Simulation summary

compound & space group & case & measured & theory & work function [eV] \\
\hline
FeSi-type RuGe (001) surface & - & 9.6 Å film & - & PBE & 4.59 \\
Ag (111) surface & Fm-3m & 12.0 Å film & work function = 4.53 eV ((111) face, recommended value from a review of measurements) & PBE & 4.43 \\
WGeSi (100) surface & Cmmm & 7.0 Å film & - & PBE & 4.36 \\
ZrN & - & thin (10-10)-oriented layer, about 8 Å thick, with Nb for the outermost Zr & - & PBEsol & 3.62 \\
TiNbS4 (100) surface & Cmmm & 12.5 Å film & - & PBE & 5.37 \\
Si4CGe3 (010) surface & Cm & 5.5 Å film & - & LDA & 5.13 \\
CdSnSbBi (11-20) surface & R3m & 7.0 Å film & - & PBEsol & 4.61 \\
TaWO4 (010) surface & Cmmm & 14.2 Å film & - & LDA & 5.30 \\
CoNi2Si6 (10-10) surface & P-3m1 & 13.1 Å film & - & PBEsol & 4.84 \\
K & - & thin (001)-oriented layer, about 8 Å thick, with Li for the outermost K & - & PBE & 2.77 \\
NiAg2Cu3 (100) surface & C2/m & 15.9 Å film & - & PBEsol & 4.45 \\
FeB-type HfSi & Pnma & (010) surface, 5.7 Å film & - & PBE & 3.81 \\
ZrTi3Te4P2 & - & neutral Ti monovacancy (site 3 of 3) in a sheet, 20-atom cell & - & LDA & 5.16 \\
MgNiO2 (11-20) surface & R-3m & 4.5 Å film & - & LDA & 4.18 \\
TiH2 & - & thin (101)-oriented layer, about 8 Å thick, with Cl for the outermost H & - & SCAN & 3.81 \\
PbBi & - & (010) film, about 13 Å thick (on the ordered crystal's own axes) & - & PBEsol & 3.98 \\